güggenite (MgCu2O3) | HSE06 | computed band gap 0.00 eV; vs lab value: band gap = 1.0 eV